## MgCdZn2S4 (space group P-42m)
r2SCAN meta-GGA results
density: 3.786 g/cm³
mean distance to the nearest neighbour: 2.386 Å
lattice constant a: 5.549 Å
lattice constant c: 5.636 Å
mean distance from the S site to its 4 nearest neighbours: 2.417 Å

## MnPd8 (space group I4/mmm)
r2SCAN meta-GGA results
density: 11.22 g/cm³
mean distance to the nearest neighbour: 2.740 Å
lattice constant a: 8.296 Å
lattice constant c: 3.898 Å
mean distance from the Pd site to its 12 nearest neighbours: 2.765 Å

## NbRhPtZn (space group I-4m2)
r2SCAN meta-GGA results
density: 12.72 g/cm³
mean distance to the nearest neighbour: 2.738 Å
lattice constant a: 3.978 Å
lattice constant c: 7.528 Å
mean distance from the Zn site to its 12 nearest neighbours: 2.763 Å

## silver tantalate (space group R-3c)
r2SCAN meta-GGA results
density: 9.235 g/cm³
mean distance to the nearest neighbour: 2.080 Å
lattice constant a: 5.522 Å
lattice constant c: 13.76 Å
mean distance from Ag to its 6 nearest neighbours: 2.626 Å
measured: AgTaO3 (perovskite type): density = 9.244 g/cm³ (X-ray cell volume)

## MgCdS2 (space group R-3m)
HSE06 hybrid DFT results
density: 3.405 g/cm³
mean distance to the nearest neighbour: 2.391 Å
lattice constant a: 3.971 Å
lattice constant c: 21.52 Å
mean distance from the Cd site to its 2 nearest neighbours: 2.313 Å

## Ag4Se3S (space group Pm)
r2SCAN meta-GGA results
density: 6.796 g/cm³
mean distance to the nearest neighbour: 2.525 Å
lattice constant a: 6.757 Å
lattice constant b: 3.761 Å
lattice constant c: 7.334 Å
β of the conventional cell: 113.3 °

## Hf3SiO8 (space group Immm)
DFT (PBEsol) results
density: 8.567 g/cm³
mean distance to the nearest neighbour: 1.909 Å
lattice constant a: 6.169 Å
lattice constant b: 6.558 Å
lattice constant c: 6.626 Å
mean distance from Si to its 6 nearest neighbours: 1.843 Å

## lanthanum nitride (space group P63/mmc)
r2SCAN meta-GGA results
density: 5.917 g/cm³
mean distance to the nearest neighbour: 2.479 Å
lattice constant a: 4.294 Å
lattice constant c: 5.374 Å
mean distance from the La site to its 5 nearest neighbours: 2.562 Å
measured: LaN (cubic, Fm-3m): density = 6.73 g/cm³ (298 K)

## NbPt (space group Pmma)
r2SCAN meta-GGA results
density: 14.74 g/cm³
mean distance to the nearest neighbour: 2.789 Å
lattice constant a: 4.624 Å
lattice constant b: 2.789 Å
lattice constant c: 5.032 Å
mean distance from the Nb site to its 12 nearest neighbours: 2.845 Å

## In5Br3I2 (space group C2/m)
r2SCAN meta-GGA results
density: 4.578 g/cm³
mean distance to the nearest neighbour: 3.220 Å
lattice constant a: 16.81 Å
lattice constant b: 4.769 Å
lattice constant c: 11.99 Å
β of the conventional cell: 126.3 °

## CrB-type YSi (space group Cmcm)
r2SCAN meta-GGA results
density: 4.469 g/cm³
mean distance to the nearest neighbour: 2.729 Å
lattice constant a: 4.285 Å
lattice constant b: 10.56 Å
lattice constant c: 3.842 Å
mean distance from the Y site to its 7 nearest neighbours: 3.013 Å
measured: density = 4.53 g/cm³ (X-ray), a = 4.26, b = 10.53, c = 3.83 Å (orthorhombic Cmcm, 300 K, powder XRD, on the paper's own axes)

## K2AuAs (space group Cmcm)
r2SCAN meta-GGA results
density: 4.930 g/cm³
mean distance to the nearest neighbour: 2.933 Å
lattice constant a: 9.946 Å
lattice constant b: 7.585 Å
lattice constant c: 6.253 Å
mean distance from the K site to its 15 nearest neighbours: 3.710 Å

## CaSb2ZrO6 (space group R3)
DFT (PBEsol) results
density: 4.922 g/cm³
mean distance to the nearest neighbour: 2.046 Å
lattice constant a: 5.989 Å
lattice constant c: 15.34 Å
mean distance from the Zr site to its 6 nearest neighbours: 2.123 Å

## Mg2Zn3S5 (space group I-4m2)
r2SCAN meta-GGA results
density: 3.237 g/cm³
mean distance to the nearest neighbour: 2.365 Å
lattice constant a: 3.882 Å
lattice constant c: 27.58 Å
mean distance from the S site to its 4 nearest neighbours: 2.382 Å

## Ca3MgAsSe2Cl (space group Immm)
HSE06 hybrid DFT results
density: 3.446 g/cm³
mean distance to the nearest neighbour: 2.834 Å
lattice constant a: 5.743 Å
lattice constant b: 5.904 Å
lattice constant c: 11.73 Å
mean distance from Ca to its 6 nearest neighbours: 2.934 Å

## LiFeZr2O6 (space group R3)
HSE06 hybrid DFT results
density: 4.944 g/cm³
mean distance to the nearest neighbour: 2.023 Å
lattice constant a: 5.335 Å
lattice constant c: 13.95 Å

## Na2Pt (space group Fm-3m)
HSE06 hybrid DFT results
density: 5.092 g/cm³
mean distance to the nearest neighbour: 2.945 Å
lattice constant a: 6.800 Å
mean distance from the Na site to its 4 nearest neighbours: 2.945 Å

## Zr5Si (space group R32)
r2SCAN meta-GGA results
density: 6.258 g/cm³
mean distance to the nearest neighbour: 2.988 Å
lattice constant a: 5.569 Å
lattice constant c: 14.35 Å
mean distance from the Zr site to its first shell of neighbours: 3.085 Å

## Au5Si (space group P-62m)
r2SCAN meta-GGA results
density: 16.35 g/cm³
mean distance to the nearest neighbour: 2.851 Å
lattice constant a: 5.013 Å
lattice constant c: 4.728 Å
mean distance from the Au site to its 12 nearest neighbours: 2.897 Å

## Hf4InC2As (space group P-6m2)
r2SCAN meta-GGA results
density: 11.51 g/cm³
mean distance to the nearest neighbour: 2.453 Å
lattice constant a: 3.369 Å
lattice constant c: 13.62 Å
mean distance from the In site to its 12 nearest neighbours: 3.253 Å

## Ca6Cu2AuBi3 (space group Immm)
r2SCAN meta-GGA results
density: 6.160 g/cm³
mean distance to the nearest neighbour: 3.249 Å
lattice constant a: 5.325 Å
lattice constant b: 7.542 Å
lattice constant c: 15.99 Å
mean distance from Au to its 8 nearest neighbours: 3.256 Å

## Ba2Zn3Si (space group P-6m2)
r2SCAN meta-GGA results
density: 4.981 g/cm³
mean distance to the nearest neighbour: 2.844 Å
lattice constant a: 4.359 Å
lattice constant c: 10.11 Å
mean distance from the Zn site to its 3 nearest neighbours: 2.517 Å

## Ga2AlSb3 (space group P63mc)
r2SCAN meta-GGA results
density: 5.066 g/cm³
mean distance to the nearest neighbour: 2.659 Å
lattice constant a: 4.332 Å
lattice constant c: 21.44 Å
mean distance from the Sb site to its 4 nearest neighbours: 2.662 Å

## AuPdCuSn (space group I-4m2)
r2SCAN meta-GGA results
density: 12.37 g/cm³
mean distance to the nearest neighbour: 2.806 Å
lattice constant a: 4.163 Å
lattice constant c: 7.527 Å
mean distance from the Au site to its 12 nearest neighbours: 2.852 Å

## Ru4SnN2O (space group P-6m2)
r2SCAN meta-GGA results
density: 9.793 g/cm³
mean distance to the nearest neighbour: 2.193 Å
lattice constant a: 3.160 Å
lattice constant c: 11.12 Å
mean distance from the Ru site to its first shell of neighbours: 2.188 Å

## LuSbO4 (space group C2/c)
HSE06 hybrid DFT results
density: 8.320 g/cm³
mean distance to the nearest neighbour: 1.982 Å
lattice constant a: 6.878 Å
lattice constant b: 10.83 Å
lattice constant c: 4.997 Å
β of the conventional cell: 129.3 °

## TaZnGe2 (space group P4/nmm)
r2SCAN meta-GGA results
density: 10.13 g/cm³
mean distance to the nearest neighbour: 2.644 Å
lattice constant a: 3.674 Å
lattice constant c: 9.513 Å
mean distance from the Zn site to its 8 nearest neighbours: 2.627 Å

## Na4Be4AsP3 (space group I4mm)
r2SCAN meta-GGA results
density: 2.544 g/cm³
mean distance to the nearest neighbour: 2.471 Å
lattice constant a: 5.363 Å
lattice constant c: 13.43 Å
mean distance from P to its 4 nearest neighbours: 2.261 Å
mean distance from As to its 4 nearest neighbours: 2.350 Å

## SrPd2GaP (space group I4mm)
r2SCAN meta-GGA results
density: 7.077 g/cm³
mean distance to the nearest neighbour: 2.631 Å
lattice constant a: 4.335 Å
lattice constant c: 10.02 Å
mean distance from the Ga site to its 5 nearest neighbours: 2.533 Å

## CdZn3SeTe3 (space group Amm2)
r2SCAN meta-GGA results
density: 5.587 g/cm³
mean distance to the nearest neighbour: 2.579 Å
lattice constant a: 4.331 Å
lattice constant b: 8.633 Å
lattice constant c: 12.25 Å
mean distance from the Zn site to its 4 nearest neighbours: 2.621 Å

## Ta2CrMnCo2 (space group C2/m)
DFT (PBEsol) results
density: 12.88 g/cm³
mean distance to the nearest neighbour: 2.468 Å
lattice constant a: 8.138 Å
lattice constant b: 4.819 Å
lattice constant c: 4.633 Å
β of the conventional cell: 123.6 °

## ZnCuSb2 (space group Amm2)
r2SCAN meta-GGA results
density: 6.971 g/cm³
mean distance to the nearest neighbour: 2.616 Å
lattice constant a: 4.451 Å
lattice constant b: 5.142 Å
lattice constant c: 7.753 Å
mean distance from the Zn site to its 7 nearest neighbours: 2.696 Å